monoclinic CdZn<sub>2</sub>O<sub>3</sub> (Cm, no. 8), strained +2.25% in shear between [100] and [010] by PBE0@PBE => theoretical energy band gap 2.51 eV
Sn3PbGe4Si4 (Cm), -1% uniaxial strain along [010] by r²SCAN (remark: doubtful: the gap is so narrow that the bands may be crossed or inverted) => theoretical energy band gap 0.05 eV
Li2CuSb (F-43m), +2% biaxial strain in the (001) plane by PET-MAD-S 1.6+D3(BJ) (machine-learned potential) => volume 15.2 Å^3/atom
L12 CoPd<sub>3</sub>, pressure: 4 GPa by r²SCAN => N(E) within ~0.2 eV of E<sub>F</sub> 1.401 states/eV per atom, Fermi-surface average of v<sub>F</sub> 2.715 10⁵ m/s, spin polarization ratio near the Fermi energy -77.70 %, maximum local spin moment 2.212 Bohr magnetons; vs measured: CoPd3 (alloy, Fm-3m) at ambient pressure: ordered moment 2 μB (for Co, neutron diffuse scattering)
hexagonal Hf<sub>6</sub>BiSb (P-6m2, no. 187) by SevenNet-l3i5 (machine-learned potential) => volume 22.2 Å^3/atom
In8Te4Se3S, sheet by PBEsol (remark: doubtful) => EA 4.22 eV
orthorhombic B<sub>3</sub>AlP<sub>2</sub>Sb<sub>2</sub> (Amm2, no. 38), strained +3.6% in shear between [100] and [010] by r²SCAN => N(E) within ~0.2 eV of E<sub>F</sub> 0.147 states/eV per atom, energy relative to the unstrained structure 3.054 meV/atom, shear component of the stress tensor 1.652 GPa
monoclinic TiSi<sub>2</sub>O<sub>6</sub> (C2, no. 5) by PBE => theoretical energy band gap 4.16 eV
monoclinic silicon (Si) (C2/m, no. 12) by PET-OMat-S (machine-learned potential) => volume 21.2 Å^3/atom; vs measured: Si (Fd-3m): volume 20.02 Å³/atom (298 K, diffraction)
tetragonal Sr<sub>3</sub>HfSn<sub>2</sub>O<sub>9</sub> (P4/mmm, no. 123) by PBEsol => m<sub>e</sub>* 0.27 m0
hexagonal Hf<sub>2</sub>Ti<sub>2</sub>AlN<sub>3</sub> (P6<sub>3</sub>/mmc, no. 194), under biaxial strain of -1% in the (0001) plane by PBE => volume 12.5 Å^3/atom
NaLiNb2Se6 (R32) by revPBE (remark: doubtful: it includes the strain energy of another functional's geometry) => formation energy from the elements -0.64 eV atom⁻¹
monoclinic ordered SnS<sub>1.5</sub>Se<sub>0.5</sub> (P2<sub>1</sub>/m, no. 11) by PBE+D3(BJ) => volume 23.3 Å^3/atom
trigonal SnSSe (P-3m1, no. 164) by PBE+D3(BJ) => a-axis lattice constant 3.754 Å, unit-cell parameter c 11.81 Å, ρ<sub>calc</sub> 5.295 g/cm^3, mean distance to the closest neighbouring atom 2.642 Å; vs measured: a = 3.716 Å (CdI2 type (C6))
monoclinic ordered Hf<sub>0.25</sub>Zr<sub>0.25</sub>Ti<sub>0.5</sub>O<sub>2</sub> (Cm, no. 8), strained +1.12% in shear between [010] and [100] by PBE (remark: doubtful) => m<sub>h</sub>* (harmonic average over directions) 4.756 m0
monoclinic ordered MoS<sub>0.25</sub>Se<sub>1.5</sub>Te<sub>0.25</sub> (Pm, no. 6), [010] axis strained uniaxially by +4.5% by PBE+D3(BJ) => theoretical energy band gap 0.56 eV
Ta3NbO10 (Pm) by MACE-MPA-0 (machine-learned potential) (remark: doubtful) => volume 14.3 Å^3/atom
antifluorite lithium telluride (Fm-3m, no. 225) by revPBE+D3 => volume 22.0 Å^3/atom; vs measured: volume 22.93 Å³/atom (diffraction)
cubic LaAlO3 (Pm-3m), +1% biaxial strain in the (111) plane by PBEsol => m<sub>e</sub>* 0.55 m0
Pb2ZrSnO6 (Pmm2) by LDA => m<sub>h</sub>* (harmonic average over directions) 0.610 m0
orthorhombic ordered Ni<sub>2</sub>Ge<sub>0.5</sub>Si<sub>0.5</sub> (Pmmn, no. 59), [010] axis strained uniaxially by +0.8% by MACE-MPA-0 (machine-learned potential) => volume 11.5 Å^3/atom
monoclinic GeSi<sub>11</sub> (Cm, no. 8), -2.4% (001) biaxial strain, out-of-plane dimension fixed by r²SCAN => ⟨σ<sub>∥</sub>⟩ (tension positive) -6.202 GPa
monoclinic ordered AlP<sub>0.625</sub>As<sub>0.375</sub> (Pm, no. 6) by SevenNet-l3i5 (machine-learned potential) => minimum optical phonon frequency ω<sub>min</sub> at the Γ point (imaginary modes negative) 66.54 cm-1
wurtzite lithium fluoride, under biaxial strain of +1% in the (11-20) plane by PBEsol (remark: without LO-TO splitting) => highest phonon wavenumber at q = 0 (without LO–TO splitting) 531 cm-1; vs measured: unstrained LiF (Fm-3m): highest zone-centre phonon 305.2 cm⁻¹
monoclinic Si<sub>4</sub>C<sub>3</sub>Ge (Cm, no. 8), [100] axis strained uniaxially by -3% by PBE => theoretical energy band gap 0.00 eV
trigonal Mo<sub>2</sub>CuCo (P3m1, no. 156) by PBEsol (remark: doubtful: the average over energy may be far from the value at the Fermi level itself, and can even change the other way) => N(E) within ~0.2 eV of E<sub>F</sub> 0.888 states/eV per atom
PdNiSi2 (P21/m), -1.5% biaxial strain in the (001) plane by WC => volume 13.2 Å^3/atom
orthorhombic Ag<sub>2</sub>MnInF<sub>7</sub> (Imma, no. 74) by PBE+U => maximum local spin moment 4.660 Bohr magnetons
omega-phase titanium, under biaxial strain of +2% in the (10-10) plane by r²SCAN => theoretical energy band gap 0.00 eV; vs measured: unstrained Ti (P63/mmc): band gap 0 eV (a metal, no gap)
Cd2SSe (P4/mmm), -1.6% uniaxial strain along [001] by MACE-MPA-0 (machine-learned potential) => minimum optical phonon frequency ω<sub>min</sub> at the Γ point (imaginary modes negative) 20.30 cm-1
hexagonal Hf<sub>5</sub>CuSn<sub>3</sub> (P6<sub>3</sub>/mcm, no. 193) by PBEsol => a-axis lattice constant 8.485 Å, unit-cell parameter c 5.751 Å, ρ<sub>calc</sub> 12.15 g/cm^3, mean distance to the closest neighbouring atom 2.785 Å, shortest Hf nearest-neighbour distance 2.651 Å, maximum first-shell bond length around hafnium 3.064 Å; vs measured: a = 8.51 Å (X-ray powder diffraction)
RuLiGa2 (Fm-3m) by PBEsol => ρ<sub>calc</sub> 7.673 g/cm^3, mean distance to the closest neighbouring atom 2.591 Å, a-axis lattice constant 5.983 Å, mean Li-site bond distance (CN = 8) 2.591 Å; vs measured: a = 6.077 Å (diffraction)